First-principles data

r2SCAN gives InGa3PSb3 [No. 156] (remark: without LO-TO splitting) a maximum zone-center phonon frequency (no LO-TO splitting) of 340 cm-1.
PBEsol gives A15 V3Pt [No. 223] (+1.5% uniaxial strain along [110], other dimensions held) (remark: without LO-TO splitting) a maximum zone-center phonon frequency (no LO-TO splitting) of 285 cm-1.
MACE-MPA-0+D3(BJ) (machine-learned potential) predicts that As4Se3 [R-3m] (at 4.5 GPa) (remark: without LO-TO splitting) has a maximum zone-center phonon frequency (no LO-TO splitting) of 246 cm-1.
PET-MAD-S 1.6 (machine-learned potential) gives Rb2Zn2H4ClF [No. 139] (remark: without LO-TO splitting) a maximum zone-center phonon frequency (no LO-TO splitting) of 876 cm-1.
PET-OMat-S (machine-learned potential) gives LaYRu2Si2 [No. 99] (remark: without LO-TO splitting) a maximum zone-center phonon frequency (no LO-TO splitting) of 340 cm-1.
r2SCAN gives ordered InAs0.25Sb0.75 [No. 160] (remark: without LO-TO splitting) a maximum zone-center phonon frequency (no LO-TO splitting) of 207 cm-1.
PBEsol predicts that Al2B3N5 [I-4m2] (+1% biaxial strain in the (100) plane) (remark: without LO-TO splitting) has a maximum zone-center phonon frequency (no LO-TO splitting) of 1103 cm-1.
PET-OMAD-S (machine-learned potential) predicts that ZnInAl3 [No. 8] (remark: doubtful; without LO-TO splitting) has a maximum zone-center phonon frequency (no LO-TO splitting) of 341 cm-1.
PET-OMAD-S (machine-learned potential) gives PbSnZn2Te4 [No. 82] (remark: without LO-TO splitting) a maximum zone-center phonon frequency (no LO-TO splitting) of 178 cm-1.
r2SCAN predicts that Pb3ZnSe2Te2 [No. 160] (remark: without LO-TO splitting) has a maximum zone-center phonon frequency (no LO-TO splitting) of 152 cm-1.
PBEsol predicts that KVOBr3Cl [No. 1] (+0.75% biaxial strain in the (001) plane) (remark: without LO-TO splitting) has a maximum zone-center phonon frequency (no LO-TO splitting) of 959 cm-1.
Measurements on Sc2O3 (Ia-3) find a highest zone-centre phonon of 669 cm⁻¹ (powder, Raman). PBEsol gives Sc2O3 [C2/m] (remark: without LO-TO splitting) a maximum zone-center phonon frequency (no LO-TO splitting) of 665 cm-1.
PBEsol predicts that LaZn5P [No. 123] (remark: without LO-TO splitting) has a maximum zone-center phonon frequency (no LO-TO splitting) of 208 cm-1.
PBEsol gives Ga3InNAs3 [No. 25] (remark: without LO-TO splitting) a maximum zone-center phonon frequency (no LO-TO splitting) of 403 cm-1.
PBEsol gives Ca3BN3 [P4/mmm] (remark: without LO-TO splitting) a maximum zone-center phonon frequency (no LO-TO splitting) of 1695 cm-1.
PBEsol gives Be2CdSSe2 [No. 36] (on the lattice of Be2ZnSSe2) (remark: without LO-TO splitting) a maximum zone-center phonon frequency (no LO-TO splitting) of 607 cm-1.